We ran DFT-PBE on the (110) surface of ScInN2 [P4/mmm] (4.6 Å film) (remark: doubtful: it includes the strain energy of another functional's geometry) and found that its surface energy is 0.8 J m-2. When HfTiGeSi3 [C2] is calculated with DFT-PBEsol, the lattice constant a is 4.933 Å, the unit cell dimension b is 8.436 Å and the cell parameter along the c axis is 5.029 Å. When a (111)-oriented Cu3Au-type TiZn<sub>3</sub> surface (6.7 Å thin film) is calculated with WC, the density of states N(E) averaged over approximately E<sub>F</sub> ± 0.2 eV is 0.901 states/eV per atom. We ran DFT (r2SCAN) on a (10-10)-oriented wurtzite silicon carbide surface (13.3 Å slab, dangling bonds saturated with H) and found that its distance between the slab's top and bottom atomic planes, not counting H is 11.49 Å and its smallest separation between two non-hydrogen atoms is 1.869 Å. When a neutral tellurium vacancy defect (next to 3 Mo) in ordered W<sub>0.5</sub>Mo<sub>0.5</sub>SeTe [#156] (24 atoms per supercell) is calculated with r2SCAN+rVV10, the theoretical energy of the lowest unoccupied state relative to the highest occupied state is 0.000 eV. We ran vdW-DF2 on a sheet of InBr [Cmcm] (2 layers) and found that its theoretical minimum direct band gap is 2.285 eV. Experiment gives bulk InBr (Cmcm) a smallest direct gap of 2.33 eV (2 K, polarised reflection). We ran DFT-PBE on a (010)-oriented FeB-type titanium monosilicide surface (7.2 Å thin film) and found that its WF is 4.0 eV. When the (11-20) face of CsICl<sub>2</sub> (cesium dichloroiodide) [#166] (6.0 Å thin film) is calculated with PBE+D3(BJ) (remark: doubtful: it includes the strain energy of another functional's geometry), the surface energy is 0.2 J m-2. When a neutral nitrogen vacancy defect (site 6 of 8) in ordered Sn<sub>0.5</sub>Ge<sub>0.5</sub>Si<sub>2</sub>N<sub>4</sub> [#6] (relative to the pure elements, supercell of 28 atoms) is calculated with PBE+D3 (remark: doubtful: it includes the strain energy of another functional's geometry), the energy of formation is 5.1 eV. When ordered TiSi<sub>0.5</sub>Ge<sub>0.5</sub> [#12] is calculated with DFT-PBE, the V/N is 15 Å³ per atom. We ran DFT-PBEsol on a (11-20)-oriented CuPt-ordered Ga<sub>0.5</sub>Al<sub>0.5</sub>As surface (8.0 Å thin film) and found that its surface energy is 0.7 J m-2. We ran PBE+D3(BJ) on ordered ScTe<sub>0.5</sub>Se<sub>0.5</sub> [#156] and found that its density of states N(E) averaged over approximately E<sub>F</sub> ± 0.4 eV is 0.592 states/eV per atom.